| Compound | Symmetry | Case | Functional | Remark | Result | experiment |
|---|---|---|---|---|---|---|
| MoCoAl2 | P4/mmm | - | WC | doubtful: the average over energy may be far from the value at the Fermi level itself, and can even change the other way | density of states within about 0.2 eV of the Fermi level 0.609 states/eV per atom | - |
| rock-salt hafnium nitride | - | - | DFT-LDA | - | density of states within about 0.2 eV of the Fermi level 0.309 states/eV per atom | - |
| BIn2OV4 | P-3m1 | - | PET-OMat-S (machine-learned potential) | doubtful: it relaxed to a cell whose proportions differ from the given one's by over 8% | elastic constant C44 54.56 GPa | - |
| Si4TaW | C2/m | -1.2% biaxial strain in the (010) plane | DFT (PBE) | - | longest distance from Si to its first shell of neighbours 2.684 Å; strain normal to the (010) plane 0.871 % | - |
| TiSiC2 | P3m1 | - | WC | doubtful | hole mass (harmonic mean over directions) 1.831 m_e | - |
| Br4SnSr | P4/nmm | - | r2SCAN+D3(BJ) | - | mean electron effective mass 0.58 electron masses | - |
| Na6OS5 | P31m | -1.5% biaxial strain in the (0001) plane, other dimensions held | BLYP | - | energy relative to the unstrained cell 2.099 meV/atom; mean in-plane stress, positive in tension -0.980 GPa | - |
| Fe2CoMn | P4/mmm | - | PET-OMat-S (machine-learned potential) | - | shear modulus (Hill average) 91.91 GPa; Young's modulus (Hill average) 207.7 GPa; elastic constant C11 163.2 GPa; elastic constant C12 65.16 GPa; elastic constant C13 63.62 GPa; elastic constant C33 133.7 GPa | - |
| cubic tungsten trioxide | - | +1% biaxial strain in the (001) plane | DFT (PBEsol) | doubtful | lowest optical phonon at the zone centre (negative if imaginary) -341.1 cm⁻¹ | - |
| Al2AsP | P3m1 | +3% biaxial strain in the (10-10) plane | GFN1-xTB (tight binding) | without LO-TO splitting | highest zone-center phonon frequency 367 cm⁻¹ | - |
| BN2Sc | P-6m2 | on the lattice of AlBN2 | rev-vdW-DF2 | - | mean distance to the nearest neighbour 1.745 Å; mean distance from the Sc site to its 3 nearest neighbours 1.831 Å | - |
| AlInN4Sc2 | Cmmm | - | r2SCAN+rVV10 | - | elastic Debye temperature 780.9 K | - |
| Ga3InSb4 | P3m1 | - | PET-OMat-S (machine-learned potential) | - | bulk modulus 41 GPa | - |
| Y2InAl2N5 | R3m | - | MACE-MPA-0+D3(BJ) (machine-learned potential) | without LO-TO splitting | highest zone-center phonon frequency 646 cm⁻¹ | - |
| nickel | Fm-3m | started as Fmmm | DFT-LDA | - | bulk modulus 259 GPa | bulk modulus = 183 GPa (isothermal) |
| HfO8Zr3 | Pmm2 | +2% uniaxial strain along [001] | RPBE | - | mean electron effective mass 0.88 electron masses | - |
| PbCuO2 | P4/nmm | +0.8% biaxial strain in the (001) plane | rev-vdW-DF2 | - | lattice constant a 3.893 Å; lattice constant c 8.475 Å; density 7.829 g/cm³; mean distance to the nearest neighbour 2.066 Å; shortest distance from Pb to its first shell of neighbours 2.325 Å; longest distance from Pb to its first shell of neighbours 2.325 Å | - |
| tungsten ditelluride | - | two-dimensional structure | SCAN | - | mean electron effective mass 0.28 electron masses | - |
| V3ZrSe6Te2 | Pm | - | PBE+D3(BJ) | - | volume 21.4 Å³ per atom | - |
| h-magnesium oxide | - | - | DFT-LDA | - | volume 10.7 Å³ per atom | MgO (Fm-3m): volume = 9.35 Å³/atom (300 K, diffraction) |
| scandium aluminate | C2/m | - | DFT (PBEsol) | - | static dielectric constant 11.9 | - |
| wurtzite aluminum phosphide | P63mc | - | DFT (PBEsol) | - | elastic Debye temperature 525.3 K | AlP (F-43m): Debye temperature = 687 K (300 K) |
| F6KNaV | F-43m | - | MACE-MPA-0 (machine-learned potential) | - | bulk modulus 27 GPa | - |
| Cu2O2Pb | C2/c | -2.25% biaxial strain in the (010) plane, other dimensions held | hybrid DFT (HSE06) | - | theoretical band gap 1.48 eV | unstrained Cu2O2Pb (C2/c): band gap = 1.7 eV (powder, optical measurement) |
| DySiTi | P4/nmm | - | revPBE | - | net magnetic moment 1.68 μB per atom | - |
| alpha-iron | - | - | DFT (r2SCAN) | - | volume 11.7 Å³ per atom | volume = 11.78 Å³/atom (diffraction) |
| TiW | Pm-3m | - | DFT (PBE) | doubtful: it includes the strain energy of another functional's geometry | energy relative to the R3 structure 40.73 meV/atom | - |
| tin disulfide | Fd-3m | - | PBE+D3(BJ) | - | theoretical band gap 1.01 eV | SnS2 (2H polytype, hexagonal layered, P-3m1): band gap = 2.48 eV (single crystal, 0 K, FTIR optical absorption) |
| LiMg2Zn | Fm-3m | - | MACE-MPA-0 (machine-learned potential) | - | volume 18.0 Å³ per atom | - |
| GeHfSiTa | Pmm2 | at 16 GPa | DFT (PBE) | - | density of states within about 0.2 eV of the Fermi level 0.431 states/eV per atom | - |
| AuIn2Sb3 | P-3m1 | - | r2SCAN+SOC | - | volume 26.7 Å³ per atom | - |
| CGeSn8 | Imm2 | - | DFT (PBEsol) | - | formation energy 0.35 eV per atom | - |